We ran r²SCAN on Sn5CGe4 (space group I-4) and found that its E_f is 0.2 eV per atom.
We ran SOGGA11-X on Sn substituting for Zn (site 3 of 4) in MgZn2O3 (space group Amm2) (1 in 8) and found that its calculated largest gap near E_F is 3.230 eV and its calculated highest occupied to lowest unoccupied eigenvalue gap is 3.230 eV. When MgZn2O3 (alloy, P63mc) is measured, the band gap is 3.99 eV (film, optical transmission).
When the (110) facet of V2WRh (space group P4/mmm) (8.6 Å thick film) is calculated with HISS+SOC, the calculated band gap is 0.0 eV.
When the (110) facet of ordered Ga0.5In0.5As (space group Pmc21) (3.6 Å thick film) is calculated with HSE, the calculated direct gap E_g,dir is 2.332 eV. In experiments on Ga0.5In0.5As (alloy, F-43m), the band gap is 0.72 eV (polycrystal, 300 K, direct, n = 5e16 to 2.5e18 cm-3, photoconductivity).
We ran HSE on RuAgO4 (space group P-1) and found that its calculated band gap is 0.0 eV.
When the (100) facet of ordered Ga0.2Al0.8N (space group I-4) (10.4 Å thick film) is calculated with LDA (remark: doubtful: it includes the strain energy of another functional's geometry), the surface energy is 4.3 J/m^2.
When Co2Pt2NiRh2 (space group Pm) is calculated with SevenNet-l3i5 (machine-learned potential), the polycrystalline transverse sound velocity is 2.327 km/s and the Debye temperature (elastic) is 328.6 K.
When the (10-10) facet of HfZr2Ru3 (space group P-3m1) (11.8 Å thick film) is calculated with r²SCAN, the mean nearest-neighbor separation is 2.689 Å, the film thickness t from the outermost nuclear positions is 10.46 Å and the minimum atomic pair distance r_min is 2.589 Å.
When YGe2NbO6 (space group Amm2) is calculated with HISS, the calculated band gap is 4.6 eV.
When ZrSn2S5Se (space group Cm) is calculated with LDA (remark: doubtful: it includes the strain energy of another functional's geometry), the E_f is -0.8 eV per atom.
We ran GGA-PBEsol on the (010) facet of ZrTa2C3 (space group C2/c) (14.3 Å thick film) and found that its density of states within about 0.2 eV of the Fermi energy is 0.317 states/eV per atom.
When Ge_Al (site 2 of 7) in Ni4Cu3Al7 (space group Amm2) (14.3% Ge substitution) is calculated with r²SCAN, the density of states within about 0.4 eV of the Fermi energy is 0.276 states/eV per atom.